With PBE+U, we obtain for TlNi$_{2}$Eu$_{2}$ (space group P4/mbm) a formation enthalpy of -0.13 eV atom⁻¹. With r2SCAN, we obtain for NbLi$_{2}$PO$_{6}$ (space group R3) an electron effective mass m* of 1.68 m_e. When unstrained InP (F-43m) is measured, the volume is 25.41 Å³/atom (diffraction). With PBE, we obtain for zinc blende InP (space group F$\bar{4}$3m) (-1.5% biaxial strain parallel to (001)) a volume of 26.0 Å³ per atom. With PBEsol, we obtain for ZrHfBa$_{2}$O$_{6}$ (space group P4/mmm) (-2.4% biaxial strain in (110), no Poisson relaxation) (remark: without LO-TO splitting) a highest phonon wavenumber at q = 0 (without LO–TO splitting) of 825 cm^-1. Calculations on TaFeCaPbO$_{6}$ (space group F$\bar{4}$3m) (pressurized to 9 GPa) with PBE (remark: doubtful) yield a magnetic moment per atom of 0.10 μB per atom. Calculations on CuGaSiO4 (space group Cc) (-1% biaxial strain in the (001) plane) with PBE yield a volume of 11.7 Å³ per atom. With SevenNet-l3i5 (machine-learned potential), we obtain for Re$_{2}$LaSiC (space group Cmcm) a formation enthalpy of -0.46 eV atom⁻¹. Calculations on a sheet of SnTe (+1.5% uniaxial strain in its plane, at right angles to a shortest lattice vector, other dimensions held) with PBE (remark: doubtful: the k-points may have missed a band edge, or a crossing of bands) yield an ionization energy of 4.18 eV. Calculations on Ag3FBr2 (space group P-3m1) with PBE (remark: doubtful: the gap is so narrow that the bands may be crossed or inverted) yield a calculated band gap of 0.05 eV. With PW91, we obtain for PbAg$_{2}$PBr (space group Cmmm) a mean density of states in a window of roughly ±0.2 eV centred on E$_{F}$ of 0.326 states/eV per atom. Calculations on MnKCsF$_{6}$ (space group F$\bar{4}$3m) with PBEsol+U yield a max. atomic spin moment m$_{s}$ of 2.521 Bohr magnetons. Calculations on Ba$_{8}$As$_{4}$OH$_{2}$ (space group I4/mmm) (+1% [001] uniaxial strain) with HSE06+D3(BJ) yield a calculated direct band gap of 1.213 eV. Measurements on Fe (Fm-3m) find a = 3.647 Å (γ, cF4, high-temperature phase) and a density of 7.65 g/cm³ (γ, fcc, high-temperature phase). With PBE, we obtain for fcc Fe (remark: not the ground state) a lattice constant a of 3.480 Å, a density ρ of 8.804 g/cm³ and a mean NN distance of 2.461 Å. Calculations on AlInCd$_{2}$O$_{5}$ (space group P6$_{3}$/mmc) with r²SCAN+D4 yield a calculated direct band gap of 0.974 eV. With PBE, we obtain for CuGeAlAs$_{2}$ (space group Pmmm) a density ρ of 5.100 g/cm³, a mean NN distance of 2.590 Å, a lattice constant a of 3.664 Å, a b of 3.798 Å, a lattice constant c of 7.324 Å and an average of the 8 shortest interatomic distances from the Ge site of 2.656 Å. Calculations on Ga4AlP2As3 (space group R3m) (-0.5% biaxial strain in the (0001) plane) with LDA yield an electron effective mass m* of 0.08 m_e.